Simulation summary

- hexagonal yttrium(III) oxide (P-3m1), Bi atom occupying an Y lattice site, 1 of 12 replaced: r2SCAN calculated widest gap near the Fermi level 4.018 eV, calculated gap between filled and empty levels 4.018 eV [lab value: undoped Y2O3 (Ia-3): band gap = 5.6 eV (approximate value)]
- Tl2GeF6 (Fm-3m), Cl substituting for F, 1 in 24: r2SCANh calculated widest gap near the Fermi level 5.564 eV, calculated gap between filled and empty levels 5.564 eV
- Cu4P3Se4 (P-1): HSE06 calculated widest gap near the Fermi level 1.687 eV, calculated gap between filled and empty levels 1.687 eV
- monoclinic indium niobate, Pb atom occupying an In lattice site, 1 of 4 replaced: PBEsol calculated widest gap near the Fermi level 1.465 eV, calculated gap between filled and empty levels 0.000 eV
- monoclinic YScO4 (Cm), Lu atom occupying an Y lattice site, 1 of 4 replaced: DD-r2SCANH calculated widest gap near the Fermi level 6.482 eV, calculated gap between filled and empty levels 6.482 eV
- tellurobismuthite (bismuth(III) telluride): HSE06 calculated widest gap near the Fermi level 0.948 eV, calculated gap between filled and empty levels 0.948 eV [lab value: band gap = 0.14 eV (rhombohedral, ceramic, 300 K, FTIR optical absorption)]
- triclinic SiSSe (P-1): r2SCAN+D3(BJ) calculated widest gap near the Fermi level 3.115 eV, calculated gap between filled and empty levels 3.115 eV
- LiNbO3-type lithium tantalate, Ba atom occupying a Ta lattice site, 1 of 8 replaced: HSE06 (remark: doubtful) calculated widest gap near the Fermi level 2.434 eV [lab value: undoped LiTaO3 (R3c): band gap = 4.7 eV]
- rhombohedral cadmium metastannate, Si atom occupying a Sn lattice site, 1 of 8 replaced: HSE06 calculated widest gap near the Fermi level 2.770 eV, calculated gap between filled and empty levels 2.770 eV [lab value: undoped CdSnO3 (ilmenite, R-3): band gap = 3.07 eV]
- monoclinic Ni5O8 (C2/m), neutral Ni-site vacancy (site 3 of 3), 26 atoms per supercell: PBE0 (remark: not the ground state) calculated widest gap near the Fermi level 1.780 eV, calculated gap between filled and empty levels 1.780 eV, net spin moment of the cell 4 μB, largest spin moment on one atom 1.679 μB
- tetragonal Rb2ReFCl5 (I4mm), neutral Rb-site vacancy, 36 atoms per supercell: HSE06 calculated widest gap near the Fermi level 2.155 eV, calculated gap between filled and empty levels 0.000 eV, net spin moment of the cell 11 μB, largest spin moment on one atom 1.569 μB
- cubic LiHfPtAl (F-43m), neutral Pt-site vacancy, 32 atoms per supercell: r2SCAN calculated widest gap near the Fermi level 0.798 eV, calculated gap between filled and empty levels 0.798 eV
- rhombohedral AlB3P4 (R3m), N atom occupying a P lattice site (site 3 of 4), 1 of 16 replaced: GFN1-xTB (tight binding) calculated widest gap near the Fermi level 0.476 eV, calculated gap between filled and empty levels 0.476 eV
- rhombohedral Ge2Bi2Te5 (R3m): HSE06 calculated widest gap near the Fermi level 0.448 eV, calculated gap between filled and empty levels 0.448 eV
- monoclinic NiTeO4 (P2_1/c), S atom occupying an O lattice site (next to 2 Ni and 1 Te), 1 of 24 replaced: HSE06 calculated widest gap near the Fermi level 1.754 eV, calculated gap between filled and empty levels 1.754 eV, net spin moment of the cell 0.000 μB, largest spin moment on one atom 1.762 μB
- triclinic MgZn7S7Te (P1), neutral S-site vacancy (site 6 of 7), 32 atoms per supercell: HSE06 calculated widest gap near the Fermi level 2.245 eV, calculated gap between filled and empty levels 2.245 eV